Q: What does PBEsol give for Sr2RuFeO6 (P4/mmm) (+1.5% uniaxial strain along [110])?
A: The cell volume per atom is 11.6 Å³ per atom.

Q: What does WC give for ordered Ba0.5Sr0.5TiO3 (Fm-3m) (remark: doubtful: it includes the strain energy of another functional's geometry)?
A: The ΔH_f is -3.22 eV/atom.

Task: estimate the r2SCAN+rVV10 result for Se3 Si1 Zn1 (Cm) (at a pressure of 2 GPa).
Answer: calculated E_g^dir 0.759 eV

Task: estimate the PBE0@PBE result for O5 Sn1 W1 (Pm) ((010)-plane biaxial strain: +2.25%).
Answer: calculated energy band gap 3.46 eV

Q: What does MEAM (force field) give for Fe4 Mn1 (I4/mmm) (+2% biaxial (001) strain at constant perpendicular cell length) (remark: doubtful: it relaxed to a cell whose proportions differ from the given one's by over 8%)?
A: The energy relative to the unstrained structure is 9.560 meV/atom and the half-trace of the in-plane stress tensor (compression negative) is 6.106 GPa.

Task: estimate the r2SCAN result for Cu1 Pt1 (P-6m2) (remark: doubtful: it includes the strain energy of another functional's geometry).
Answer: ΔH_f -0.16 eV/atom

Task: estimate the r2SCAN result for O6 Sn1 Sr2 Zr1 (I4/m) ((001)-plane biaxial strain: +1.5%) (remark: doubtful).
Answer: hole effective mass (harmonic mean over directions) 2.116 m_0

Task: estimate the LDA result for SrRuO3 (C2/m) (remark: doubtful: it includes the strain energy of another functional's geometry).
Answer: ΔH_f -2.10 eV/atom

Task: estimate the SevenNet-0 (machine-learned potential) result for K1 O6 Sc1 Ti2 (Amm2).
Answer: cell volume per atom 12.2 Å³ per atom

Q: What does PBE give for Al5 As5 In2 Sb2 (R3m) ((0001)-plane biaxial strain: -1%)?
A: The lattice parameter a is 4.204 Å, the cell length c is 73.10 Å, the mass per unit volume is 4.375 g/cm^3, the mean NN distance is 2.521 Å, the minimum first-shell distance around Sb is 2.626 Å and the maximum distance from Sb to its first-shell neighbors is 2.842 Å.

Q: What does r2SCAN give for C5 Si4 Ta1 (P3m1)?
A: The lattice parameter a is 3.138 Å, the cell length c is 13.07 Å, the mass per unit volume is 5.265 g/cm^3, the mean NN distance is 1.912 Å, the minimum first-shell distance around Ta is 2.031 Å and the maximum distance from Ta to its first-shell neighbors is 2.160 Å.

Q: What does HSE06 give for a two-dimensional (2D) nanosheet of Hf1 Se1 Te1 (+1.2% in-plane biaxial strain)?
A: The calculated energy band gap is 0.37 eV.

Task: estimate the PBE result for Ga3AlP4 (Amm2) (-1% biaxial strain in the (001) plane).
Answer: maximum distance from Al to its first-shell neighbors 2.372 Å and strain component in the direction normal to (001) 0.880 %

Q: What does LDA give for γ-CuI (F-43m)?
A: The CBM effective mass is 0.14 m_0.
When CuI (F-43m) is measured, the electron mass is 0.33 m_e (from emission band temperature shift, exciton-electron collision emission).

Task: estimate the PBE result for chalcopyrite CuInSe2 (I-42d) (uniaxial strain ε = +4.5% along [110]).
Answer: strain averaged over the two transverse directions -1.401 %

Task: estimate the PBEsol result for ordered PbS0.5Se0.5 (P4/mmm) (uniaxial strain ε = +1% along [001]).
Answer: lowest optical-branch frequency at the BZ center (negative for an imaginary mode) -27.43 cm-1

Task: estimate the SevenNet-0 (machine-learned potential) result for pyrochlore Lu2Zr2O7 (Fd-3m).
Answer: cell volume per atom 13.0 Å³ per atom

Task: estimate the rev-vdW-DF2 result for Cl1 O1 V1 (Pmmn).
Answer: cell volume per atom 16.2 Å³ per atom
Measurements on it find a volume of 16.44 Å³/atom (diffraction).

Q: What does GW (G₀W₀@PBE) give for RbF (F-43m)?
A: The calculated energy band gap is 8.11 eV.
Experiment gives RbF (NaCl structure, Fm-3m) a band gap of 10.3 eV.

Task: estimate the PET-MAD-S 1.6 (machine-learned potential) result for Mo1 Nb1 Si6 W1 (Fmm2) (+1.6% biaxial (001) strain at constant perpendicular cell length).
Answer: energy relative to the unstrained structure 10.50 meV/atom and half-trace of the in-plane stress tensor (compression negative) 7.364 GPa

Task: estimate the PBE+D3(BJ) result for MgZnO2 (Pmma) (+1% biaxial strain in the (100) plane).
Answer: maximum distance from O to its first-shell neighbors 2.140 Å and strain component in the direction normal to (100) -0.890 %

Q: What does PBE give for Nb1 O4 V1 (Cmmm) ((100)-plane biaxial strain: +0.5%)?
A: The density of states N(E) averaged over approximately E_F ± 0.2 eV is 0.570 states/eV per atom, the spin polarization near E_F is 85.83 %, the largest atomic spin magnetic moment is 1.620 μB, the energy relative to the unstrained structure is 0.668 meV/atom and the half-trace of the in-plane stress tensor (compression negative) is 2.236 GPa.

Q: What does PET-OMat-S (machine-learned potential) give for ordered W0.5Mo0.5 (R-3m)?
A: The cell volume per atom is 16.4 Å³ per atom.

Q: What does MACE-MPA-0+D3(BJ) (machine-learned potential) give for ordered Ga1.5Al0.5O3 (Cm) (-1.5% biaxial (010) strain at constant perpendicular cell length)?
A: The energy relative to the unstrained structure is 6.147 meV/atom and the half-trace of the in-plane stress tensor (compression negative) is -6.571 GPa.

Task: estimate the r2SCAN result for LiFeNb2O6 (Pmm2) (at 8 GPa).
Answer: mass per unit volume 5.254 g/cm^3, mean NN distance 1.954 Å and mean Fe-site bond distance (CN = 4) 2.057 Å

Q: What does MACE-MPA-0 (machine-learned potential) give for Ag7 Zn1 (Pmm2)?
A: The bulk modulus B_0 is 78 GPa.

Q: What does HSE06 give for ordered Ga0.875Al0.125P0.25As0.75 (R3) ((0001)-plane biaxial strain: +2.4%)?
A: The calculated E_g^dir is 0.316 eV.

Q: What does MACE-MPA-0+D3(BJ) (machine-learned potential) give for Nb1 O5 Ta1 (Cm)?
A: The cell volume per atom is 14.3 Å³ per atom.

Q: What does SCC-DFTB (tight binding) give for R8 Si (at a pressure of 5 GPa) (remark: without LO-TO splitting)?
A: The maximum zone-center phonon frequency (no LO-TO splitting) is 504 cm-1.
In the lab, Si (Fd-3m) at ambient pressure shows a highest zone-centre phonon of 520 cm⁻¹ (Raman scattering).

Task: estimate the SevenNet-l3i5 (machine-learned potential) result for Co6 Ge1 Si5 (Pmm2).
Answer: ΔH_f -0.42 eV/atom

Task: estimate the r2SCAN+rVV10 result for face-centered cubic Ni.
Answer: magnetic moment per atom 0.73 μ_B/atom
Experimentally, it has a saturation moment per atom of 0.62 μB (0 K).

Task: estimate the revPBE result for ordered PtSi0.5Ge1.5 (Cm) (lattice parameters set to Sn2SiGe3 values).
Answer: density of states N(E) averaged over approximately E_F ± 0.2 eV 0.536 states/eV per atom